First-principles data

* CaWSe4 (space group I41/a): HSE06 hybrid DFT calculated band gap 1.05 eV
* In4NSbPAs (space group Cm): GGA-PBEsol calculated band gap 0.00 eV
* NiAs-type ScTe, -1% isotropic strain within the (11-20) plane: DFT-LDA calculated band gap 0.00 eV
* K2CdBrCl3 (space group Cm, #8): PBEsol+D3 calculated band gap 3.28 eV
* InGaAlN3 (space group Cm), +0.8% biaxial strain in the (010) plane: HSE06 hybrid DFT calculated band gap 2.31 eV
* Ga2AlBAs4 (space group R3m, #160): HSE06 hybrid DFT calculated band gap 0.82 eV
* Ga3P2Sb (space group I-4m2, #119), pressure: 1.5 GPa: GGA-PBEsol calculated band gap 0.48 eV [experimental value: Ga3P2Sb (alloy, F-43m): band gap 1.65 eV (film)]
* ordered Sr0.5Ca0.5Sc2O4 (space group F-43m, #216), under biaxial strain of +2.25% in the (110) plane, other dimensions fixed: GGA-PBEsol calculated band gap 3.56 eV
* NiAl2 intermetallic (space group Immm, #71): PBEsol+DMFT calculated band gap 0.00 eV
* Hf2TiC3 (space group I4/mmm): GGA-PBEsol calculated band gap 0.00 eV
* LaHfNbO6 (space group P-31c): WC calculated band gap 3.80 eV
* ordered Sc0.5In0.25Ga0.25N (space group Amm2, #38), [100] axis strained uniaxially by -2.4%: AK13 calculated band gap 2.23 eV
* high-pressure delta-V2O5: HSE06 hybrid DFT calculated band gap 2.78 eV [experimental value: V2O5 (Pmmn): band gap 2.23 eV]
* ordered PbSnS1.5Te0.5 (space group Amm2, #38): r²SCANh calculated band gap 0.83 eV
* rubidium hafnium bromide (Rb2HfBr6) (space group I4/m, #87): DFT-LDA calculated band gap 3.10 eV
* WNb3Se4Te4 (space group P3m1, #156): r2SCAN meta-GGA calculated band gap 0.00 eV